a learned potential, quasi-harmonic to first order, on a structure that the potential relaxed and DFT didn't gives ZnTi4N3 (Cmcm) a coefficient of linear thermal expansion parallel to c at 300 K (machine learning force field) of 6.9 ppm/K.
Experiment gives ZrSiO4 (I41/amd) a linear thermal expansion coefficient of 6.2 10⁻⁶/K (single crystal, along c, average coefficient). a learned potential, quasi-harmonic to first order, on a structure that the potential relaxed and DFT didn't gives zircon-type ZrSiO4 a coefficient of linear thermal expansion parallel to c at 300 K (machine learning force field) of 4.1 ppm/K.
When NbO (Pm-3m) is measured, the linear thermal expansion coefficient is 4.8 10⁻⁶/K (295 to 1123 K, quoted in a table). a learned potential, quasi-harmonic to first order, on a structure that the potential relaxed and DFT didn't predicts that NbO (Pm-3m, #221) has a coefficient of linear thermal expansion parallel to c at 300 K (machine learning force field) of 4.8 ppm/K.
When Al2O3 (R-3c) is measured, the linear thermal expansion coefficient is 8 10⁻⁶/K (corundum, single crystal, along c). a learned potential, quasi-harmonic to first order, on a structure that the potential relaxed and DFT didn't predicts that Al2O3 (R-3c) has a coefficient of linear thermal expansion parallel to c at 300 K (machine learning force field) of 5.7 ppm/K.
a learned potential, quasi-harmonic to first order, on a structure that the potential relaxed and DFT didn't predicts that VZn2O4 (Imma, #74) has a coefficient of linear thermal expansion parallel to c at 300 K (machine learning force field) of 13.2 ppm/K.